MoTiN2 (P6_3/mmc, No. 194), at 16 GPa
functional: WC
cell volume per atom: 9.3 Å³/atom

RbAgO (I4/mmm)
functional: DFT-PBEsol
cell volume per atom: 23.8 Å³/atom
experiment: volume 23.74 Å³/atom (diffraction)